Computed values

HfMoN2 [P-6m2, No. 187] by PET-OMat-S (machine-learned potential) => average volume per atom 12.6 Å³ per atom
cuprite Cu2O by PBE0 => calculated largest energy gap near the Fermi level 2.708 eV, calculated energy separation between the highest filled and lowest empty states 2.708 eV; vs observed: band gap 2.0 eV (bulk)
Ta4Nb2C2N [P1, No. 1] by PBE (remark: doubtful: it includes the strain energy of another functional's geometry) => formation energy referenced to the Cm phases of Ta4Nb2N3 and Ta4Nb2C3 -14.29 meV/atom
La2Al2I(11-20) slab [P63/mmc, No. 194], 8.7 Å thick layer by PBEsol => surface energy σ 0.98 J/m^2
WSiC2(11-20) slab [R3m, No. 160], 9.3 Å thick layer by PBEsol => E_vac − EF 4.55 eV
GaTe, As incorporated on the Te sublattice in a sheet, 1 of 18 replaced by HSE06 => calculated largest energy gap near the Fermi level 1.560 eV, calculated energy separation between the highest filled and lowest empty states 0.392 eV, largest atomic spin magnetic moment 0.205 μB
Y6GaBCPb [P4mm, No. 99] by LDA (remark: doubtful: the cell and its end members may not have kept one structure) => formation energy referenced to the P4/mmm phases of Y6GaB2Pb and Y6GaC2Pb -2.857 meV/atom
Ni2Al5 [R-3m, No. 166] by EAM (force field) => average volume per atom 13.8 Å³ per atom
Ga2TeSe [P63mc, No. 186], isolated sheet, 1-layer slab by LDA => me* 0.15 m_0
YB2 [Cmmm, No. 65] by r2SCAN => density of states within about 0.4 eV of the Fermi energy 0.292 states/eV per atom
orthorhombic Ti3Sn(001) slab, 4.7 Å thick layer by PBE (remark: doubtful: it includes the strain energy of another functional's geometry) => surface energy σ 1.50 J/m^2
BaSrRuO4 [I4mm, No. 107] by PBEsol => average volume per atom 14.1 Å³ per atom
LaY5Nb2O14 [C2/m, No. 12] by PBE (remark: doubtful: it includes the strain energy of another functional's geometry) => E_form -3.35 eV atom⁻¹
AuCuSn2(11-20) slab [P-3m1, No. 164], 8.5 Å thick layer by PBE => E_vac − EF 4.32 eV
MoGeSi [I4mm, No. 107], Al incorporated on the Si sublattice, 1 of 9 replaced by r2SCAN => substitutional energy -0.06 eV
SrAlSi [P-6m2, No. 187] by r2SCAN+D4 (remark: doubtful: it includes the strain energy of another functional's geometry) => E_form -0.45 eV atom⁻¹
SnHfO3 [R-3], sheet, 2 layers by LDA => calculated band gap 2.55 eV
MnS2 [Fd-3m, No. 227] by PBEsol => average volume per atom 17.1 Å³ per atom; vs observed: MnS2 (Pa-3): volume 18.76 Å³/atom (diffraction)
Ga4P3N [Cm, No. 8] by PET-OMAD-S (machine-learned potential) => formation energy referenced to the R-3m phases of GaP and GaN 20.35 meV/atom
MoRu(11-20) slab [P-6m2, No. 187], 6.8 Å thick layer by r2SCAN+SOC => density of states within about 0.2 eV of the Fermi energy 1.124 states/eV per atom
MgPbO2 [P4mm, No. 99] by r2SCAN+rVV10 => average volume per atom 17.2 Å³ per atom
Ga2Al3P2As3(100) slab [Imm2, No. 44], 4.0 Å thick layer by PBE => ionisation energy 5.61 eV
Sc2BC2 [I4/mmm], neutral Sc vacancy, 25-atom cell, from the pure elements by PBEsol => formation energy E_f 5.42 eV
HfWN2 [P-6m2, No. 187], neutral W vacancy, calculated in a cell of 36 atoms by PBE => density of states within about 0.4 eV of the Fermi energy 0.313 states/eV per atom